Computed values

Zn2InAl3O8 (Cm)
functional: SevenNet-0 (machine-learned potential)
Voigt–Reuss–Hill shear modulus: 62.56 GPa
Hill-averaged Young's modulus: 167.0 GPa

GaLaSrO4 (I4mm), +1% biaxial strain parallel to (110)
functional: PBEsol
remark: doubtful
orientationally averaged effective hole mass (harmonic average): 2.359 m_0

rock salt TiN (Fm-3m), +1.5% equibiaxial strain in (001), other strain components zero
functional: LDA
DOS within ~0.2 eV of EF: 0.410 states/eV per atom
mean Fermi velocity ⟨vF⟩: 7.199 10⁵ m/s
strain-induced change in total energy: 10.17 meV/atom
average in-plane normal stress (+ tensile, − compressive): 11.35 GPa

rutile-type WO2
functional: SCAN
DOS within ~0.2 eV of EF: 0.268 states/eV per atom

SnSiO4 (C2)
functional: PBE0@PBE
computed min. direct gap: 5.441 eV

MoTi5N6 (C2/m)
functional: r2SCAN
average volume per atom: 9.6 Å3/atom

BC8 Si
functional: SCC-DFTB (tight binding)
transverse sound velocity vt of the polycrystalline aggregate: 4.851 km s⁻¹
θD from elastic constants: 606.3 K
measured: Debye temperature = 517 K (polycrystal, calorimetric, low-temperature heat capacity); Si (Fd-3m): transverse speed of sound = 5.35 km/s (298 K, isotropic average from elastic moduli)

Ga5InN6 (P31m), +2% biaxial strain parallel to (10-10)
functional: PET-MAD-S 1.6+D3(BJ) (machine-learned potential)
average volume per atom: 12.2 Å3/atom

ScGe2GaSe5 (P3m1)
functional: r2SCAN
remark: doubtful: it includes the strain energy of another functional's geometry
formation energy per atom: -0.72 eV per atom

NbWS4 (P-6m2), +1% biaxial strain in the (0001) plane
functional: GFN1-xTB (tight binding)
DOS within ~0.2 eV of EF: 0.762 states/eV per atom
strain-induced change in total energy: 2.146 meV/atom
average in-plane normal stress (+ tensile, − compressive): 1.822 GPa

GeSi5 (Pmma), at a pressure of 4.5 GPa
functional: AM05
remark: doubtful
electron band mass: 0.25 m_0

Zr2Ba3Te7 (I4/mmm)
functional: PBE
DOS within ~0.4 eV of EF: 0.206 states/eV per atom

cubic PbTiO3 (Pm-3m)
functional: r2SCAN
computed energy band gap: 1.96 eV

Ru5Mo3 (Pmm2)
functional: PBE
average volume per atom: 14.5 Å3/atom

SrSc2PbO6 (P4/mmm)
functional: PBE
DOS within ~0.2 eV of EF: 0.973 states/eV per atom

NbS2, sheet
functional: PET-MAD-S 1.6 (machine-learned potential)
wavenumber of the lowest-lying optical phonon at the Brillouin zone centre (negative if imaginary): 225.9 cm⁻¹